Simulation summary

Calculations on calcium metavanadate in C2/m with PBE0 yield a computed smallest direct gap of 5.192 eV.
With GGA-PBE, we obtain for C54 titanium disilicide in Fddd a lattice constant a of 4.806 Å, a lattice constant b of 8.268 Å, a lattice constant c of 8.557 Å, a density of 4.065 g/cm³, a mean distance to the nearest neighbour of 2.541 Å and a shortest distance from Ti to its first shell of neighbours of 2.556 Å. Experiment gives TiSi2 (Fddd) a = 4.8, b = 8.268, c = 8.552 Å (diffraction, on the paper's own axes) and a density of 4 g/cm³ (300 K).
With PET-OMat-S (machine-learned potential), we obtain for TaNbC2 in P-6m2 a bulk modulus of 270 GPa.
With GGA-PBE, we obtain for Ti2SiPb in P-6m2 (-1.5% biaxial strain in the (0001) plane, other dimensions held) a density of states within about 0.2 eV of the Fermi level of 0.601 states/eV per atom, an energy relative to the unstrained cell of 5.134 meV/atom and a mean in-plane stress, positive in tension of -2.728 GPa.
With PET-MAD-S 1.6 (machine-learned potential), we obtain for Si4Ge3Sn in Cm (+1.6% uniaxial strain along [010]) a volume of 23 Å³ per atom.
Calculations on a two-dimensional crystal of titanium diselenide with GGA-PBEsol yield a density of states within about 0.2 eV of the Fermi level of 0.309 states/eV per atom and a mean in-plane Young's modulus of the sheet of 61.25 N/m.
With GGA-PBEsol, we obtain for PtNiS2 in Pmmm (biaxial ε∥ = -3%, (001) plane) a longest distance from Ni to its first shell of neighbours of 2.149 Å and a strain normal to the (001) plane of 2.629 %.
With PET-OMat-S (machine-learned potential), we obtain for VSi5C6 in P-4m2 (pressure: 10 GPa) a volume of 10 Å³ per atom.